Computed values

Q: What does HSE06 hybrid DFT give for Pt5GaAs (P4/mmm, no. 123)?
A: The theoretical energy gap is 0.00 eV.

As measured, unstrained B (phase not stated) has a band gap of 1.55 eV (298 K).
Task: estimate the HSE03 result for α-rhombohedral boron (-1.6% uniaxial strain along [11-20]).
Answer: theoretical energy gap 1.71 eV

Task: estimate the rVV10 result for C16H12N8Se2 (P-1, no. 2).
Answer: theoretical energy gap 1.82 eV

Task: estimate the HSE06 hybrid DFT result for lead iron tantalate (Pmm2, no. 25) (+2% uniaxial strain along [001], other dimensions held) (remark: not the ground state).
Answer: theoretical energy gap 2.36 eV

Task: estimate the B3LYP result for MgHg4Se2Te3 (I-4m2).
Answer: theoretical energy gap 0.51 eV

Q: What does DFT (PBEsol) give for La2TaNbO8 (C2, no. 5) (+1.6% biaxial strain in the (100) plane, other dimensions held)?
A: The theoretical energy gap is 3.68 eV.

Q: What does HSE06 hybrid DFT give for HfZrTa2N4 (R3m, no. 160)?
A: The theoretical energy gap is 0.00 eV.

Q: What does PBEsol+DMFT give for CaIrCoSi2 (F222, no. 22) (F222 order)?
A: The theoretical energy gap is 0.00 eV.

Q: What does TPSS give for Cs3AgH4 (Imm2, no. 44)?
A: The theoretical energy gap is 2.47 eV.

Task: estimate the HSE06 hybrid DFT result for PtSi2O4 (P2_1/c, no. 14) (-2% uniaxial strain along [100]).
Answer: theoretical energy gap 2.06 eV

Q: What does HSE06 hybrid DFT give for ordered Sn0.25Ge0.75 (P-4m2, no. 115)?
A: The theoretical energy gap is 0.00 eV.

Experimentally, PdSi (Pnma) has a band gap of 0 eV (B31, a metal, no gap).
Q: What does rev-vdW-DF2 give for MnP-type palladium monosilicide (Pnma, no. 62)?
A: The theoretical energy gap is 0.00 eV.

Q: What does HSE06 hybrid DFT give for Os3Pd4 (C2/m) (on the lattice of Fe3Pd4)?
A: The theoretical energy gap is 0.00 eV.

Q: What does DFT (PBEsol) give for Hf4B2GeZn (P-6m2, no. 187) (on the lattice of Hf4C2GeZn)?
A: The theoretical energy gap is 0.00 eV.

Q: What does TASK give for CrGaBr2F (P4/mmm) (no spin)?
A: The theoretical energy gap is 0.00 eV.

Experimentally, TiSi2 (face-centred orthorhombic, Fddd) has a band gap of 0 eV (a metal, no gap).
Q: What does HISS give for C40 TiSi2 (P6222)?
A: The theoretical energy gap is 0.00 eV.

Q: What does HSE06 hybrid DFT give for P2S2Te (I4/mmm)?
A: The theoretical energy gap is 0.00 eV.

Experimentally, AlH3 (R-3c) has an optical gap of 3.72 eV (powder, UV-vis diffuse reflectance absorption edge).
Task: estimate the GW (G0W0 from PBEsol) result for aluminum hydride (R-3c, no. 167).
Answer: theoretical energy gap 4.39 eV

Task: estimate the M08-SO result for Ba4AgAuO6 (Cmcm, no. 63) (at 20 GPa).
Answer: theoretical energy gap 5.05 eV

Q: What does HSE06+D3 give for SiPH6F (R3m, no. 160)?
A: The theoretical energy gap is 6.31 eV.

When Bi2GeO5 (orthorhombic, Cmc21) is measured, the optical gap is 3.35 eV (powder, nanostructure, from absorption edge near 370 nm, nanosheet microflowers, UV-vis diffuse reflectance).
Task: estimate the TM result for Bi2GeO5 (Cmc2_1, no. 36) (-2% biaxial strain in the (100) plane).
Answer: theoretical energy gap 2.71 eV

Q: What does HSE06 hybrid DFT give for Mg3Ni2PdGa3 (P-6, no. 174) (+2% uniaxial strain along [11-20])?
A: The theoretical energy gap is 0.00 eV.

Q: What does r2SCAN meta-GGA give for InAl2B2BiSb4 (Imm2, no. 44) (+1.5% shear strain between [001] and [100])?
A: The theoretical energy gap is 0.00 eV.

Q: What does TPSS give for SnGe3C6 (I-4m2)?
A: The theoretical energy gap is 0.00 eV.